{"compound": "BaTi2NbO6", "space_group": "R32", "system": "under an applied pressure of 6 GPa", "method": "BLYP", "calculated electronic band gap [eV]": 0.0}
{"compound": "La2MoO6", "space_group": "I-42m", "experimental value": "band gap 3.65 eV (powder, absorption edge from reflection spectrum)", "method": "DFT-PBE", "calculated electronic band gap [eV]": 3.6}
{"compound": "Co4GeSi3", "space_group": "R3", "system": "+1.5% biaxial strain in the (0001) plane", "method": "HSEsol", "calculated electronic band gap [eV]": 0.0}
{"compound": "NbCrCN", "space_group": "P3m1", "system": "on the lattice of NbMoCN", "method": "PW91", "remark": "doubtful", "calculated electronic band gap [eV]": 0.0}
{"compound": "ordered Cd0.5Zn0.5Te", "space_group": "P-4m2", "method": "TASK", "calculated electronic band gap [eV]": 2.3}
{"compound": "B2 CsBr", "system": "under an applied pressure of 3 GPa", "experimental value": "CsBr (Pm-3m) at ambient pressure: band gap 7.3 eV", "method": "r2SCAN+D3(BJ)", "calculated electronic band gap [eV]": 5.2}
{"compound": "VSSe", "space_group": "P3m1", "method": "DFT (r2SCAN)", "calculated electronic band gap [eV]": 0.0}
{"compound": "WO3", "space_group": "Pm-3m", "system": "-0.5% biaxial strain in the (001) plane", "experimental value": "unstrained WO3 (phase not stated): band gap 2.8 eV (orthorhombic)", "method": "GW (G₀W₀@PBE)", "calculated electronic band gap [eV]": 1.1}
{"compound": "PtNi3Ge2Si2", "space_group": "P4mm", "method": "DFT-PBE", "calculated electronic band gap [eV]": 0.0}
{"compound": "B1 PbTe", "system": "biaxial ε_∥ = -2%, (001) plane", "experimental value": "unstrained PbTe (Fm-3m): band gap 0.31 eV (direct)", "method": "DFT-PBEsol", "calculated electronic band gap [eV]": 0.5}
{"compound": "WSi3O8", "space_group": "Cmmm", "method": "DFT (r2SCAN)", "calculated electronic band gap [eV]": 0.0}
{"compound": "In3GaP4", "space_group": "Pmm2", "system": "+3% biaxial strain in the (001) plane", "experimental value": "In0.75Ga0.25P (P63mc): band gap 1.6 eV (nanostructure, 10 K, photoluminescence assigned to band-to-band emission)", "method": "HSE06@PBE", "calculated electronic band gap [eV]": 1.2}
{"compound": "cubic Li3Bi", "space_group": "Fm-3m", "experimental value": "band gap 0.7 eV (thermal gap)", "method": "PW91", "calculated electronic band gap [eV]": 0.4}
{"compound": "ordered In0.25Sc0.25Al0.5N", "space_group": "P3m1", "method": "hybrid DFT (HSE06)", "calculated electronic band gap [eV]": 2.7}
{"compound": "NaAgCl2", "space_group": "P4/mmm", "method": "PBE0@PBE", "calculated electronic band gap [eV]": 3.6}
{"compound": "Ba3HfTi2O9", "space_group": "Pmm2", "system": "biaxially strained by +1.6% in the (001) plane, cell otherwise fixed", "method": "DFT (r2SCAN)", "calculated electronic band gap [eV]": 2.5}